Simulation summary

We ran GFN1-xTB (tight binding) on w-indium mononitride (under +2.4% shear between [0001] and [1-100]) and found that its strain-induced change in total energy is 0.719 meV atom⁻¹ and its tangential stress is 0.551 GPa.
When a sheet of CdSn5O6 (on the lattice of MgSn5O6) is calculated with PBE0@PBE (remark: doubtful), the electron affinity χ is 2.90 eV.
When intermetallic NiCu (I4_1/amd, #141) is calculated with MACE-MPA-0 (machine-learned potential), the ΔHf is 0.04 eV/atom.
We ran PET-OMat-S (machine-learned potential) on intermetallic Pt3CoAl4 (R3, #146) and found that its bulk modulus B0 is 175 GPa.
We ran PBE0@PBE on chalcopyrite lithium gallium ditelluride and found that its calculated band gap Eg is 3.10 eV. As measured, it has a band gap of 2.41 eV.
We ran r2SCAN on manganese cobalt indium antimonide (Mn3Co6In2Sb) (P-3m1, #164) (remark: doubtful) and found that its electronic density of states near the Fermi level (within about 0.4 eV) is 0.621 states/eV per atom.
We ran PBE on ScNbN2O (Cmmm) (+2% uniaxial strain along [010]) (remark: without LO-TO splitting) and found that its ω_max(Γ) is 816 1/cm.
When sodium tetrathioarsenate (Na3AsS4) (P-42_1c, #114) (at p = 3 GPa) is calculated with LDA, the cell parameter a is 6.666 angstrom, the lattice parameter c is 6.714 angstrom, the ρ_calc is 3.030 g/cm^3, the mean nearest-neighbor separation is 2.385 angstrom and the average nearest-neighbor distance at the 4-coordinate As site is 2.177 angstrom.
We ran LDA on cubic antiperovskite ZnNi3N (lattice fixed to that of Mn3ZnN) and found that its net magnetic moment μ is 0.00 μB per atom.
We ran r2SCAN on HfWN2 (P-6m2) (+1.5% biaxial strain in the (0001) plane) and found that its cell parameter a is 2.989 angstrom, its lattice parameter c is 5.693 angstrom, its ρ_calc is 14.72 g/cm^3, its mean nearest-neighbor separation is 2.198 angstrom, its distance from nitrogen to the closest atom in its first coordination shell is 2.156 angstrom and its largest N–ligand distance in the first coordination shell is 2.586 angstrom.
We ran LDA on MgGePb2N4 (Ama2, #40) and found that its electronic density of states near the Fermi level (within about 0.4 eV) is 0.271 states/eV per atom.
When zinc gallium sulfide (ZnGa2S4) (P-42m, #111) is calculated with HSE06@PBE, the calculated band gap Eg is 3.20 eV.
When Pb8S3Se5 (P2/m) is calculated with PBEsol, the volume is 27.3 Å^3/atom.
When intermetallic Li2CuBi (Fm-3m, #225) is calculated with PBEsol (remark: without LO-TO splitting), the ω_max(Γ) is 333 1/cm.
We ran rigid-ion Morse (force field) on BaAl2TiO6 (R32) (at 4.5 GPa) and found that its volume is 10.8 Å^3/atom.
We ran mBJ on Ag3AsO3 (R3c) and found that its calculated band gap Eg is 2.80 eV.
We ran PBE on an ultrathin sheet of yttrium lutetium chloride (YLuCl6) (+1.5% in-plane biaxial strain) and found that its valence band maximum below the vacuum level is 8.36 eV.
We ran PBEsol on potassium silver selenide (K5AgSe3) (P-62m, #189) and found that its effective mass of electrons is 0.26 mₑ.
We ran PW91 on zinc-blende ZnS (F-43m, #216) (remark: doubtful: it includes the strain energy of another functional's geometry) and found that its structural energy difference relative to the P3m1 form is -1.01 meV atom⁻¹.
We ran PW91 on intermetallic RuCoAl2 (I4/mmm, #139) and found that its electronic density of states near the Fermi level (within about 0.2 eV) is 0.536 states/eV per atom.
We ran LDA on beta-AuTi3 (Pm-3n, #223) (ε_biax = +1.6% in the (001) plane) and found that its electronic density of states near the Fermi level (within about 0.2 eV) is 1.052 states/eV per atom.
We ran MACE-MPA-0 (machine-learned potential) on Zn6SeTe5 (P3m1, #156) and found that its volume is 28.8 Å^3/atom.
We ran PBEsol on ZnNi2O4 (Imma) (-0.75% uniaxial strain along [100]) and found that its net magnetic moment μ is 0.01 μB per atom.
We ran r2SCAN+rVV10 on FeBN2 (P-3m1, #164) (at p = 2 GPa) and found that its electronic density of states near the Fermi level (within about 0.2 eV) is 0.421 states/eV per atom.
We ran r2SCAN on lanthanum palladium germanide (LaPd2Ge2) (I4/mmm, #139) (at p = 6 GPa) and found that its electronic density of states near the Fermi level (within about 0.2 eV) is 0.486 states/eV per atom.
We ran GFN1-xTB (tight binding) on In3Al4P3As4 (R3m) (+1.6% biaxial strain in the (0001) plane) and found that its volume is 23.9 Å^3/atom.
We ran PBEsol on ZrSi7C4Ge4 (P3m1, #156) and found that its volume is 14.8 Å^3/atom.
When ordered Ba0.75Sr0.25O (Pm-3m, #221) is calculated with LDA, the volume is 19.7 Å^3/atom.
We ran CHGNet 0.3.0 (machine-learned potential) on cobalt nickel oxide (CoNi2O3) (P-3m1, #164) and found that its volume is 9.5 Å^3/atom.
We ran PBE+U on zinc vanadium oxide (ZnV2O4) (I4_1/a, #88) and found that its net magnetic moment μ is 0.57 μB per atom.
When Ba2As2O5 (P2_1/c, #14) is calculated with PBE, the ρ_calc is 5.039 g/cm^3, the mean nearest-neighbor separation is 1.997 angstrom, the cell parameter a is 6.968 angstrom, the cell length b is 7.438 angstrom, the lattice parameter c is 6.415 angstrom and the lattice angle β of the conventional cell is 90.03 degrees.
We ran LDA on intermetallic FePt2Ni (P2/m, #10) and found that its electronic density of states near the Fermi level (within about 0.2 eV) is 0.971 states/eV per atom, its mean Fermi speed is 3.411 10⁵ m/s, its DOS spin polarization near EF is -59.65 % and its maximum local spin moment is 2.962 μ_B.